Crystal & Symmetry & Case & Theory & Remark & Result & experimental value \\
\hline
thiospinel FeLu$_2$S$_4$ & - & - & HSE06 & - & density of states within about 0.4 eV of the Fermi level 0.000 states/eV per atom; largest spin moment on one atom 3.623 μB & - \\
tetragonal Au$_2$Ti & I4/mmm, no. 139 & - & WC & - & density of states within about 0.4 eV of the Fermi level 0.673 states/eV per atom; spin polarisation near the Fermi level 21.90 %; largest spin moment on one atom 0.245 μB & - \\
monoclinic Hf$_4$N$_8$Nb$_3$Ta & Pm, no. 6 & neutral tantalum on the niobium site (site 3 of 3), 32-atom cell & r²SCAN+SOC & - & density of states within about 0.4 eV of the Fermi level 0.250 states/eV per atom & - \\
Nb3WO6 & P1 & - & HSEsol & doubtful: the cell's symmetry or starting geometry may have kept it from a lower structure & density of states within about 0.4 eV of the Fermi level 0.472 states/eV per atom & - \\
MgHfNi4 & F-43m & neutral Hf-on-Mg antisite, 24-atom cell & HISS & - & density of states within about 0.4 eV of the Fermi level 0.475 states/eV per atom & - \\
Co2PdNi5 & Pbam & - & BEEF-vdW & - & density of states within about 0.4 eV of the Fermi level 1.359 states/eV per atom; spin polarisation near the Fermi level -76.53 %; largest spin moment on one atom 1.743 μB & - \\
tetragonal Al$_2$Co$_3$Cu & P4mm, no. 99 & neutral aluminum-site vacancy (next to 4 Al, 9 Co and 1 Cu), 24-atom cell & AM05 & - & density of states within about 0.4 eV of the Fermi level 0.943 states/eV per atom; spin polarisation near the Fermi level -48.21 %; net spin moment of the cell 12.69 μB; largest spin moment on one atom 1.407 μB & - \\
ZrGa2-type Al$_2$Ti & - & substitutional cobalt on the aluminum site (site 3 of 3), 1 in 24 & PBEsol & - & density of states within about 0.4 eV of the Fermi level 0.563 states/eV per atom & - \\
tetragonal CuScY & P4/nmm, no. 129 & - & r2SCAN & - & density of states within about 0.4 eV of the Fermi level 1.076 states/eV per atom & - \\
monoclinic PtS$_3$SnTe & Cm, no. 8 & substitutional phosphorus on the tellurium site (site 1 of 2), 1 in 4 & r2SCAN & - & density of states within about 0.4 eV of the Fermi level 0.194 states/eV per atom & - \\
Sc2C & P-3m1 & P substituting for C, 1 in 9 & optPBE-vdW & - & density of states within about 0.4 eV of the Fermi level 0.871 states/eV per atom & - \\
triclinic CN$_2$O$_3$Ti$_6$ & P-1, no. 2 & - & HSE06 & - & density of states within about 0.4 eV of the Fermi level 0.323 states/eV per atom & - \\
PdNiCuIn2 & P3m1 & neutral Ni vacancy, 30-atom cell & r²SCAN-L & - & density of states within about 0.4 eV of the Fermi level 0.483 states/eV per atom & - \\
VCuGa2 & P4/mmm & neutral Ga vacancy, 32-atom cell & HISS & - & density of states within about 0.4 eV of the Fermi level 0.275 states/eV per atom & - \\
tetragonal NbRh & P4/mmm, no. 123 & substitutional palladium on the rhodium site, 12.5% Pd & PBEsol & - & density of states within about 0.4 eV of the Fermi level 0.825 states/eV per atom & - \\
monoclinic Al$_2$AuPt & P2$_1$/c, no. 14 & - & r²SCAN+SOC & - & density of states within about 0.4 eV of the Fermi level 0.212 states/eV per atom & - \\
hexagonal Ga$_2$NiZr$_6$ & P-62m, no. 189 & - & HSE06 & - & density of states within about 0.4 eV of the Fermi level 0.834 states/eV per atom & - \\
monoclinic Sb$_6$ScY$_5$ & C2/m, no. 12 & neutral interstitial antimony, 36-atom cell & vdW-DF2 & - & density of states within about 0.4 eV of the Fermi level 0.236 states/eV per atom & - \\
tetragonal AlW$_4$ & I4/m, no. 87 & - & WC & - & density of states within about 0.4 eV of the Fermi level 0.492 states/eV per atom & - \\
tetragonal GeLaMn$_2$Si & I4mm, no. 107 & substitutional chromium on the manganese site, 1 in 10 & r²SCAN+rVV10 & - & density of states within about 0.4 eV of the Fermi level 0.526 states/eV per atom; spin polarisation near the Fermi level -37.46 %; net spin moment of the cell 38.98 μB; largest spin moment on one atom 3.937 μB & - \\
trigonal Pd$_2$RhSn$_3$Y$_3$ & P31m, no. 157 & - & LDA & - & density of states within about 0.4 eV of the Fermi level 0.431 states/eV per atom & - \\
Ni & Fm-3m & - & LDA & - & density of states within about 0.4 eV of the Fermi level 1.617 states/eV per atom; spin polarisation near the Fermi level -59.70 %; largest spin moment on one atom 0.607 μB & ordered moment 0.62 μB (for Ni, neutron scattering) \\
Cr & Im-3m & Ga substituting for Cr, 1 in 32 & r2SCAN & - & density of states within about 0.4 eV of the Fermi level 0.642 states/eV per atom & - \\
ScAg2Sb & P4/mmm & Ta substituting for Sc, 1 in 8 & r2SCAN & - & density of states within about 0.4 eV of the Fermi level 0.321 states/eV per atom & - \\